First-principles data

[N12] Bi2O2Se (space group Immm), on the lattice of Bi2O2S: electron effective mass = 0.17 mₑ; vs observed: unstrained Bi2O2Se (tetragonal anti-ThCr2Si2 type, I4/mmm): electron mass = 0.17 m_e (single crystal, in the basal plane, Shubnikov-de Haas)
[MACE-MPA-0 (machine-learned potential)] Ba3ZrTi2O9 (space group Pmm2), +1% (010) biaxial strain: E_strained − E_unstrained = 1.807 meV per atom, average in-plane stress (tensile positive) = 1.997 GPa
[DFT (LDA)] PtPd7 (space group Cmmm), under uniaxial strain of +3% in the [001] direction: average DOS within approximately ±0.2 eV of the Fermi level = 2.149 states/eV per atom
[r2SCAN+D3(BJ)] Bi2SbGaS6 (space group R3m) (remark: doubtful): electron effective mass = 0.33 mₑ
[DFT-r2SCAN] RhNiAgIn3 (space group Amm2): V/N = 17 Å3/atom
[rVV10] VS2H (space group R3m), fixed TaS2H cell: hole conductivity effective mass (directional harmonic mean) = 3.778 mₑ
[DFT-PBEsol] CrCoPd6 (space group P4/mmm) (remark: not the ground state): V/N = 14 Å3/atom
[DFT-r2SCAN] D019 Fe3Ga, under uniaxial strain of +2% in the [0001] direction: calculated band-gap energy = 0.0 eV
[r2SCAN+D3(BJ)] TaNb2MoS8 (space group P-6m2), +1.5% uniaxial strain along [1-100]: calculated band-gap energy = 0.0 eV
[DFT-r2SCAN] PtCoSn (space group C2/m), fixed PtCoGa cell: average DOS within approximately ±0.2 eV of the Fermi level = 0.370 states/eV per atom, spin polarization ratio near the Fermi energy = 16.73 %, maximum local spin moment = 1.464 μB
[DFT-r2SCAN] BaIrGa2 (space group R-3m): volumetric mass density = 8.208 g/cm3, mean distance to the closest neighbouring atom = 2.773 angstrom, unit cell dimension a = 4.303 angstrom, cell parameter along the c axis = 17.75 angstrom, shortest Ir nearest-neighbor distance = 2.550 angstrom
[vdW-DF] In3AlNAs3 (space group P3m1), +2.4% (0001) biaxial strain: calculated band-gap energy = 0.0 eV
[DFT-r2SCAN] RuCu2Al4 (space group Cmmm): Debye temperature from elastic wave velocities = 534.9 K
[DFT-r2SCAN] LaAgAuGa2 (space group P4/nmm): V/N = 21 Å3/atom
[LMBJ] BeS (space group P-3m1): hole conductivity effective mass (directional harmonic mean) = 1.043 mₑ
[MEAM (force field)] Cr2Co3 (space group I4/mmm): V/N = 11 Å3/atom